Compound; Space group; Case; Method; Remark; Result; lab value
orthorhombic PtNa2Te2(010); Cmc2_1; slab thickness = 11.4 Å; HSE12s; -; calculated smallest direct gap 1.418 eV; -
cubic RuNbTa2; Fm-3m; neutral Nb-site vacancy, supercell size: 32 atoms; rev-vdW-DF2; -; density of states within about 0.4 eV of the Fermi level 0.676 states/eV per atom; -
β-SeO2; -; Cr substitutional on Se (site 2 of 2), on 1 of 8 sublattice sites; LDA; -; "net spin moment of the cell 2.002 μB; largest spin moment on one atom 1.793 μB"; -
tetragonal RhIrBaB2; I-4m2; -; r2SCAN; -; density of states within about 0.2 eV of the Fermi level 0.224 states/eV per atom; -
defect chalcopyrite Ga2HgS4; I-4; -; HSE06@PBE; -; "calculated widest gap near the Fermi level 2.621 eV; calculated gap between filled and empty levels 2.621 eV"; band gap = 2.79 eV
MnRh3Pt; P21/m; (010) surface, 5.7 Å film; PBEsol; not the ground state; "density of states within about 0.2 eV of the Fermi level 1.437 states/eV per atom; spin polarisation near the Fermi level 13.95 %; largest spin moment on one atom 3.696 μB"; -
orthorhombic GeS2; Fdd2; Li substitutional on Ge (site 1 of 2), on 1 of 12 sublattice sites; r2SCAN; -; substitution energy 2.0 eV; -
hexagonal GaCuLa(10-10); P-62m; slab thickness = 6.1 Å; r2SCAN; -; "mean distance to the nearest neighbour 2.723 Å; distance between the film's outermost nuclei 4.919 Å; shortest distance between two atoms 2.654 Å"; -
tetragonal In3PtY4; P4/mmm; Au substitutional on Pt, on 1 of 4 sublattice sites; OFR2; -; density of states within about 0.4 eV of the Fermi level 0.606 states/eV per atom; -
monoclinic HgCdBaCs2S4; Cm; -; r2SCAN; -; elastic Debye temperature 168.8 K; -
tetragonal SnCa3Se4(110); P4/mmm; slab thickness = 11.8 Å; HSE03; -; calculated band gap 1.8 eV; -
rhombohedral CoRh4(10-11); R-3m; slab thickness = 9.2 Å; BEEF-vdW; -; "density of states within about 0.2 eV of the Fermi level 1.569 states/eV per atom; spin polarisation near the Fermi level -10.61 %; largest spin moment on one atom 1.823 μB"; -
Sc2V3O8; C2/m; -; HSE06; doubtful; calculated band gap 1.8 eV; -
tetragonal Hg3CdSe4; I-42m; As substitutional on Se, on 1 of 16 sublattice sites; LDA; doubtful: it includes the strain energy of another functional's geometry; substitution energy 1.2 eV; -
hexagonal AuHf4GeN2; P-6m2; As substitutional on Au, on 1 of 4 sublattice sites; r2SCAN+SOC; -; substitution energy -0.1 eV; -
trigonal Ga2Zn2YSr(11-20); P-3m1; slab thickness = 4.4 Å; r2SCAN+SOC; -; work function 3.4 eV; -
tetragonal In2Zr9Sc; P4/mmm; Pb substitutional on In, on 1 of 4 sublattice sites; LDA; -; density of states within about 0.4 eV of the Fermi level 1.221 states/eV per atom; -
tetragonal Pb5Se4Te; I4/mmm; -; PBEsol; -; lowest optical phonon at the zone centre (negative if imaginary) 18.81 cm⁻¹; -
tetragonal PdMgSrGe2(100); I-4m2; slab thickness = 6.4 Å; PBEsol; doubtful; density of states within about 0.2 eV of the Fermi level 0.554 states/eV per atom; -
hexagonal V3S4; P6_3/m; -; r2SCAN+rVV10; -; density of states within about 0.4 eV of the Fermi level 0.497 states/eV per atom; -
tetragonal In2PSb(110); I-42d; slab thickness = 8.8 Å; r2SCAN; -; ionization energy 5.1 eV; -
rock-salt YN; -; -; HSE06; -; calculated band gap 1.1 eV; band gap = 1.5 eV
Ir3InB; R-3m; Tl substituting for In, 1 in 7; PBEsol; -; density of states within about 0.4 eV of the Fermi level 0.398 states/eV per atom; -
orthorhombic Zr3GeO(100); Cmcm; slab thickness = 7.0 Å; HSE06; doubtful: it includes the strain energy of another functional's geometry; surface energy 2.0 J/m2; -
RbAg3Te2; C2/m; (110) surface, 4.3 Å film; HISS+SOC; -; calculated band gap 2.9 eV; -
CaBi2S4; -; sheet; LDA; -; electron affinity 5.2 eV; -
triclinic Nb2Cu3O8; P-1; Cl substitutional on O (site 3 of 4), 12.5% Cl-doped; HISS; not the ground state; "calculated gap between filled and empty levels 1.583 eV; net spin moment of the cell 2 μB; largest spin moment on one atom 0.808 μB"; -
tetragonal Pd4MgSr2Sb3; P-4m2; neutral Pd-site vacancy (site 1 of 3), 30-atom supercell, referenced to the pure elements; r2SCAN; -; formation energy 1.1 eV; -
tetragonal GeSiO4; P-42_1m; neutral Si-site vacancy, 24-atom supercell, referenced to the pure elements; PBEsol; -; formation energy 14.3 eV; -
monoclinic Bi2In2Au3(110); C2/m; slab thickness = 4.1 Å; mBEEF; doubtful: the cells may differ in a second way, such as a distortion that only some of them made, so their differences needn't come from the stated change; work function 4.5 eV; -
trigonal TaHf2C2N; P3m1; -; PBEsol; -; volume 12 Å³/atom; -
tetragonal Sn2Co4ScGe4; I-42m; -; PBEsol; -; "density of states within about 0.4 eV of the Fermi level 0.543 states/eV per atom; shear modulus (Hill average) 63.48 GPa; Young's modulus (Hill average) 165.2 GPa; elastic constant C11 250.8 GPa; elastic constant C12 63.97 GPa; elastic constant C13 96.35 GPa"; -